First-principles data

Calculations on monazite-type SrSeO4 with HSE06 yield an a of 6.908 angstrom, a lattice constant b of 7.399 angstrom, a c of 8.672 angstrom and a β of 126.67 °. In experiments on it, b = 7.34 Å (single crystal, single-crystal X-ray diffraction, on the paper's own axes).
Calculations on Li3Al2 (space group R-3m, No. 166) with PET-OMATPES (a learned potential that was trained on r²SCAN), at its own relaxed structure and not DFT's yield a cell volume per atom of 16.1 Å³ per atom.
With OFR2, we obtain for B2 TiRu an a of 3.054 angstrom. In the lab, it shows a = 3.06 Å.
Calculations on BaFe12O19 (space group P63/mmc, No. 194) with r²SCAN+U (remark: the highest of several in any direction; with HSE06's ε∞) yield a LO phonon frequency at Γ of 707 cm^-1.
With GGA-PBEsol, we obtain for CaSnO3 (space group Pnma, No. 62) a theoretical min. direct gap of 2.72 eV.
Calculations on Sr (space group Fm-3m, No. 225) with optB88-vdW yield an a of 5.925 angstrom. Measurements on Sr (Fm-3m) find a = 6.085 Å (α, cF4).
With PBE0, we obtain for Rh (space group Fm-3m) an a of 3.780 angstrom. In the lab, it shows a = 3.804 Å (cF4).
Calculations on zinc-blende GaSb (space group F-43m) with rev-vdW-DF2 yield an a of 6.178 angstrom. In experiments on it, a = 6.096 Å (zincblende, 298 K).
Calculations on monoclinic ZrO2 (space group P21/c, No. 14) with r²SCAN+D4, Reuss's bound, as under hydrostatic pressure yield a K0 of 162 GPa. Measurements on it find a bulk modulus of 187 GPa (single crystal, average of single-crystal elastic constants from Brillouin scattering).
With vdW-DF-cx, we obtain for Ca3Cr2Si3O12 (space group Ia-3d, No. 230) a theoretical min. direct gap of 2.26 eV.
Calculations on triclinic Ag2Mo2O7 with r²SCAN0 yield a theoretical bandgap energy of 4.37 eV. Experiment gives Ag2Mo2O7 (P-1) a band gap of 2.63 eV (diffuse reflectance).
Calculations on CsGdCdSe3 (space group Cmcm, No. 63) (structure relaxed with r2SCAN+rVV10) with PBE0 yield a theoretical min. direct gap of 3.76 eV. When CsGdCdSe3 (Cmcm) is measured, the band gap is 2.6 eV (single crystal, (010) face).
Calculations on K2Si2O5 (space group Cc) with r²SCAN0 yield a theoretical bandgap energy of 7.29 eV.
Calculations on HoAu2 (space group I4/mmm, No. 139) with RPBE yield a cell volume per atom of 21.6 Å³ per atom. As measured, it has a volume of 20.15 Å³/atom (diffraction).
Calculations on ZnSeO3 (space group Pbca, No. 61) with MS2 yield a cell volume per atom of 13.5 Å³ per atom. Experimentally, ZnSeO3 (Pbca) has a volume of 13.40 Å³/atom (diffraction).
Calculations on Pb5S2I6 (space group C2/m, No. 12) with rVV10 yield an E_f of -0.62 eV per atom.
Calculations on FeSiO3 (space group Pbca) with r²SCAN yield an a of 5.242 angstrom, a lattice constant b of 18.509 angstrom and a c of 9.027 angstrom. When it is measured, a = 5.237, b = 18.418, c = 9.078 Å (297 K, diffraction, on the paper's own axes).
With PBE0, we obtain for Ba5(BO3)3F (space group Pnma, No. 62) an a of 7.668 angstrom, a lattice constant b of 14.902 angstrom and a c of 10.281 angstrom. In the lab, it shows a = 7.608, b = 14.83, c = 10.287 Å (orthorhombic, Sr5(BO3)3F type, Pnma setting, X-ray diffraction, on the paper's own axes).
Calculations on CsB3O5 (space group P212121) with HSEsol yield a theoretical min. direct gap of 7.25 eV. Measurements on CsB3O5 (P212121) find an optical gap of 7.42 eV (absorption edge).
With r²SCAN, we obtain for type-II clathrate Na3Si17 a compressional wave velocity vp of 8.10 km/s, a shear-wave speed of 4.70 km/s and a Debye temperature of 573 K. In experiments on Na3Si17 (Fd-3m), the Debye temperature is 575 K (type-II clathrate, calorimetric, heat capacity).
Calculations on SrB4O7 (space group Pmn21, No. 31) with SCAN yield an a of 10.679 angstrom, a lattice constant b of 4.416 angstrom and a c of 4.227 angstrom. Experiment gives SrB4O7 (Pmn21) a = 10.711, b = 4.427, c = 4.235 Å (diffraction, on the paper's own axes).
Calculations on CeCoIn5 (space group P4/mmm) with vdW-DF-cx yield a net spin moment of 0.12 μB/atom.
Calculations on C15 NbCr2 (space group Fd-3m) with rev-vdW-DF2 yield a cell volume per atom of 13.7 Å³ per atom. In experiments on NbCr2 (Fd-3m), the volume is 14.13 Å³/atom (diffraction).
Calculations on Magnéli phase Ti4O7 with r²SCANh yield a theoretical bandgap energy of 0.92 eV. When Ti4O7 (phase not stated) is measured, the optical gap is 0.25 eV (low-temperature phase, approximate, optical absorption onset).
With PBE+D3, we obtain for PbFeO(BO3) (space group Pnma, No. 62) (remark: D3 may have made this false) an E_f of -1.67 eV per atom.
With GGA-PBE, we obtain for AlV4S8 (space group F-43m, No. 216) a spin magnetic moment μS on the vanadium atom of 0.71 μ_B.
Calculations on AsI3 (space group R-3) with HSE06+D3 yield a cell volume per atom of 35.7 Å³ per atom. Experiment gives it a volume of 40.19 Å³/atom (diffraction).
Calculations on MnP-type NiSi (space group Pnma) with BLYP yield an E_f of -0.31 eV per atom. Measurements on NiSi (Pnma) find a formation enthalpy of -86.3 kJ/mol.
Calculations on RbSb (space group P212121, No. 19) with rVV10 yield an a of 7.297 angstrom, a lattice constant b of 7.340 angstrom and a c of 12.852 angstrom. When it is measured, a = 7.197, b = 7.315, c = 12.815 Å (diffraction, on the paper's own axes).
Calculations on BaMn2As2 (space group I4/mmm, No. 139) with BEEF-vdW (remark: in its own antiferromagnetic order) yield a net spin moment of 0.00 μB/atom.
Calculations on BaFeSi4O10 (space group P4/ncc) with vdW-DF-cx yield a cell volume per atom of 14.4 Å³ per atom. As measured, BaFeSi4O10 (P4/ncc) has a volume of 14.19 Å³/atom (diffraction).
With vdW-DF3-opt2, we obtain for RbOs2O6 (space group Fd-3m) an E_f of -1.37 eV per atom.